Ba3B6O11F2 (P21): calculated and measured properties

Volume: calculated: r2SCAN+rVV10 11.95 Å³/atom; r2SCAN meta-GGA 12.1 Å³/atom | lab: 12.03 Å³/atom (293 K, diffraction)